Simulation summary

GGA-PBEsol run on Cd6 S1 Se2 Te3 in Pm, no. 6 finished: volume = 30.4 Å³ per atom
GGA-PBEsol run on Ba2 Ir1 O6 Pt1 in P-3m1, no. 164 finished: volume = 14.9 Å³ per atom
PET-OMAD-S (machine-learned potential) run on kesterite Cu2ZnGeTe4, uniaxial strain ε = +0.5% along [001] finished: volume = 26.8 Å³ per atom
r²SCAN run on Ca1 S1 Se1 Y1 in P4mm, no. 99 finished: volume = 23.2 Å³ per atom
PET-OMat-S (machine-learned potential) run on Au5 Nb1 in Cmmm, no. 65, (001) plane strained biaxially by -1% finished: volume = 18.0 Å³ per atom
SevenNet-l3i5 (machine-learned potential) run on Cr2 Hf2 N5 V1 in R3m, no. 160 finished: volume = 9.9 Å³ per atom
GGA-PBEsol run on Cr5 Ru3 in Cmmm, no. 65 finished: volume = 12.3 Å³ per atom
HSE run on Ge1 Si1 Ti1 in Amm2, no. 38 finished: volume = 14.9 Å³ per atom
PET-MAD-S 1.6 (machine-learned potential) run on ZnSiSe in P3m1 finished: volume = 18.2 Å³ per atom
r²SCAN run on La1 Pd1 Sb1 in P63/mmc, no. 194 finished: volume = 25.6 Å³ per atom
r²SCAN run on Br1 Cl1 Hg4 P2 in I-4, no. 82 finished: volume = 29.9 Å³ per atom
rVV10 run on C6H7NO3 in P21/m, no. 11 finished: volume = 9.0 Å³ per atom; vs expt.: volume 9.54 Å³/atom (200 K, diffraction)